cubic Cu₃Pt in Pm-3m, cubic (-1.2% biaxial strain in the (001) plane) was studied in hybrid DFT (HSE06), where its calculated bandgap equals 0.00 eV. Experiment gives unstrained Cu3Pt (ordered L1_2, Pm-3m) a band gap of 0 eV (metallic, no gap).
K2YBiS4 in P2/m (+1.5% uniaxial strain along [100]) was studied in GW (G₀W₀@r2SCAN), where its calculated bandgap equals 3.29 eV.
PtNiGeSi in Pmm2 (at 7.5 GPa) was studied in SevenNet-0 (machine-learned potential), where its cell volume per atom equals 13.5 Å3/atom.
Within DFT (r2SCAN), In2O3 in Pbcn (+0.75% uniaxial strain along [010]) is found to have a cell volume per atom of 12.4 Å3/atom. In experiments on unstrained In2O3 (R-3c), the volume is 12.61 Å³/atom (diffraction).
Within MACE-MPA-0 (machine-learned potential), tetragonal ordered RuGa₀.₅Al₀.₅ in P4/mmm, tetragonal is found to have an enthalpy of formation of -0.48 eV/atom.
cubic InSr₃O in Pm-3m, cubic was studied in SevenNet-0 (machine-learned potential), where its enthalpy of formation equals -1.40 eV/atom.
NbCoNiAl in F-43m (+2% uniaxial strain along [111]) was studied in SevenNet-l3i5 (machine-learned potential), where its cell volume per atom equals 13.3 Å3/atom.
cubic GaCoOsHf in F-43m, cubic was studied in RPA@r2SCAN, where its enthalpy of formation equals -0.41 eV/atom.
tetragonal HgNa₂SiS₄ in I-42m, tetragonal (-1.5% uniaxial strain along [110]) was studied in DFT-PBEsol, where its E_strained − E_unstrained equals 1.053 meV atom⁻¹ and its tension-positive uniaxial stress equals -0.941 GPa.
Within DFT-PBEsol, SrHfO3 in Cmcm (+1.5% biaxial strain in the (001) plane) is found to have an E_strained − E_unstrained of 5.367 meV atom⁻¹ and an avg. in-plane stress (+ = tension) of 4.226 GPa.
cubic IrNaK₂H₆ in Fm-3m, cubic (-1.6% biaxial strain in the (110) plane) was studied in DFT (r2SCAN) (remark: without LO-TO splitting), where its highest Γ-point phonon frequency equals 2062 cm-1.
orthorhombic PtRh₅ in Cmmm, orthorhombic was studied in DFT-PBEsol, where its min. optical phonon freq. at Γ (imag. as negative) equals 138.3 cm-1.